First-principles data

Task: estimate the r2SCAN+D4 result for CaH4CdO4 (space group P2/m) (remark: doubtful).
Answer: hole mass (harmonic mean over directions) 1.264 m_e

Q: What does r2SCAN+D3(BJ) give for Hf2ZrSSe5 (space group Cm)?
A: The volume is 24.8 Å³ per atom.

Task: estimate the PBE result for the (11-20) surface plane of TaNbC2 (space group P-6m2) (film thickness 9.1 Å).
Answer: work function 3.90 eV

Task: estimate the HSE06@PBE result for MgCd3S2Se2 (space group Cm).
Answer: theoretical smallest direct gap 2.064 eV

Q: What does PBE+D3(BJ) give for the (010) surface plane of InAlB2Sb4 (space group Cm) (film thickness 8.1 Å)?
A: The ionization potential is 4.65 eV.

Q: What does HSE06@PBE give for an isolated sheet of plumbous bromide (space group R-3m) (1 monolayer)?
A: The theoretical smallest direct gap is 4.030 eV.
When bulk PbBr2 (Pnma) is measured, the band gap is 4.1 eV (8 K, two-photon excitation spectroscopy).

Q: What does r²SCAN give for V_Te^0 (site 2 of 4) in GeBi4Te7 (space group P-3m1) (36-atom supercell) (remark: doubtful)?
A: The theoretical widest gap near the Fermi level is 0.310 eV.
In the lab, undoped GeBi4Te7 (P-3m1) shows a band gap of 0.21 eV (powder, temperature dependence of resistivity in the intrinsic region).

Q: What does PBEsol give for the (010) surface plane of AgBiO2 (space group C2/m) (film thickness 7.1 Å)?
A: The mean distance to the nearest neighbour is 2.055 Å, the distance between the film's outermost nuclei is 5.349 Å and the shortest distance between two atoms is 2.017 Å.

Q: What does PBE give for a sheet of Ta2PdSe6?
A: The work function is 5.06 eV.

Q: What does PBEsol give for a (11-20)-cut slab of tantalum(III) nitride (with a thickness of about 7 Å)?
A: The theoretical band gap is 0.00 eV.

Task: estimate the vdW-DF-C09 result for CrTiS4 (space group Cmmm).
Answer: density of states within about 0.4 eV of the Fermi level 0.462 states/eV per atom, spin polarisation near the Fermi level 55.65 % and largest spin moment on one atom 2.226 μB

Task: estimate the PBE result for InBN2 (space group Cm).
Answer: hole mass (harmonic mean over directions) 0.369 m_e and highest zone-centre vibration of the computed cell 1028 cm⁻¹

Q: What does PBE give for the (10-10) surface plane of Zr2CO (space group R-3m) (film thickness 5.7 Å)?
A: The mean distance to the nearest neighbour is 2.126 Å, the distance between the film's outermost nuclei is 4.524 Å and the shortest distance between two atoms is 2.073 Å.

Q: What does PBEsol give for the (10-10) surface plane of Ga3AlIn2N6 (space group P31m) (film thickness 9.9 Å)?
A: The surface energy is 1.60 J/m².

Task: estimate the PBE result for V_Si^0 in silicon(IV) oxide (space group Imma) (36-atom supercell).
Answer: mean outward shift of the defect site's first shell of neighbours -0.024 Å and largest shift of a host atom 0.870 Å

Task: estimate the PBE0@PBE result for an isolated sheet of CdPbO2 (space group P4mm) (1 monolayer) (remark: doubtful).
Answer: electron affinity 2.01 eV

Task: estimate the LDA result for V_S^0 (next to 3 Mo) in TiMoS4 (space group P-6m2) (24-atom supercell).
Answer: density of states within about 0.4 eV of the Fermi level 0.330 states/eV per atom

Task: estimate the PBE result for the (11-20) surface plane of Zn2SSe (space group R3m) (film thickness 7.9 Å).
Answer: electron affinity 3.79 eV

Task: estimate the HSE06 result for InGaMgO4 (space group R3m).
Answer: theoretical band gap 3.71 eV

Task: estimate the PBE+D3 result for the (001) surface plane of rutile tin(IV) oxide (space group P42/mnm) (film thickness 9.6 Å).
Answer: theoretical band gap 0.41 eV
In experiments on bulk SnO2 (P42/mnm), the band gap is 3.6 eV (bulk).

Task: estimate the PBE result for the (11-20) surface plane of Al2NP (space group R3m) (film thickness 5.2 Å).
Answer: electron affinity 4.36 eV

Task: estimate the PBEsol+D3(BJ) result for LiBiCl2Br2 (space group Cmmm) (remark: doubtful).
Answer: hole mass (harmonic mean over directions) 0.656 m_e

Q: What does r²SCAN give for Sc2InAlO6 (space group R3)?
A: The lattice constant a is 5.237 Å and the lattice constant c is 14.00 Å.

Task: estimate the PBE0+D4 result for Ga5P2As3 (space group R3m).
Answer: theoretical widest gap near the Fermi level 2.455 eV and theoretical gap between filled and empty levels 2.455 eV
In the lab, GaAs0.6P0.4 (alloy, F-43m) shows a band gap of 1.91 eV (300 K).